Calculated properties

ordered AlP0.25As0.75 [#6] by HSE06@PBE → computed bandgap 2.3 eV
MgGeO2 [#99] by HSE06@PBE → computed bandgap 2.0 eV
scandium tantalate (ScTaO4) [#65] by r2SCAN0 → computed bandgap 5.2 eV
ordered HgS0.2Se0.4Te0.4 [#160] by DFT (PBE) → computed bandgap 0.0 eV
ordered Mg0.375Zn0.625O [#6], uniaxially strained by +2% along [001], zero transverse strain by PW91 → computed bandgap 1.7 eV
sodium niobate (NaNbO3) [#160] by GW (G0W0 from PBE) → computed bandgap 3.9 eV; vs measured: NaNbO3 (perovskite, Pbcm): band gap = 3.3 eV
CrMnSe2 [#123] by DFT (PBE) → computed bandgap 0.0 eV
GeSi2N4 [#9], (001)-plane biaxial strain: -2% by HSE06@PBE → computed bandgap 5.0 eV
BaPbSn2O6 [P4/mmm] by HSE03 → computed bandgap 2.6 eV
O3-sodium cobalt oxide by AM05 → computed bandgap 0.6 eV
ordered Mg0.25Zn0.75Te [#121] by HSE06@PBE → computed bandgap 2.3 eV; vs measured: Mg0.25Zn0.75Te (alloy, F-43m): band gap = 2.4 eV (UV-vis-NIR transmittance)
IGZO (InGaZnO4) [#160], (0001)-plane biaxial strain: -1% by HSEsol → computed bandgap 2.9 eV; vs measured: unstrained InGaZnO4 (R-3m): band gap = 3.5 eV (single crystal)
Sc2AsPO8 [I-4m2], +1.5% biaxial strain in the (001) plane by DFT (PBEsol) → computed bandgap 4.0 eV
YLuSi2O7 [#12], -1.5% equibiaxial strain in (100), other strain components zero by HSE06@PBE → computed bandgap 6.8 eV
ScInAlN3 [#44] by SCAN → computed bandgap 2.4 eV
PbFCl-type lanthanum oxychloride, (100)-plane biaxial strain: +4.5% by DFT (PBE) → computed bandgap 4.1 eV
B2NP [#35], external pressure of 4 GPa by PBEsol+D3(BJ) → computed bandgap 0.0 eV
titanium dioxide (TiO2) [#136], at the lattice parameters of HfO2 by DFT (PBE) → computed bandgap 1.6 eV; vs measured: unstrained TiO2 (rutile, P42/mnm): band gap = 3.03 eV (direct forbidden)
KSrH3 [#221] by HSE06@PBE → computed bandgap 2.7 eV
ordered Sn0.5Si0.5Se2 [#5] by HSE06@PBE → computed bandgap 1.8 eV
CdI2-type tin diselenide by LDA (VWN) → computed bandgap 0.2 eV; vs measured: band gap = 1.21 eV (300 K, piezoreflectance)
YAlGa2N4 [#82], -1.6% uniaxial deformation along [001] by optB88-vdW → computed bandgap 2.1 eV
ordered Mg0.75Zn0.25O [#123], -3.6% uniaxial deformation along [001] by PBE+D2 → computed bandgap 2.7 eV
B3Al3P5As [#25] by DFT (PBE) → computed bandgap 0.7 eV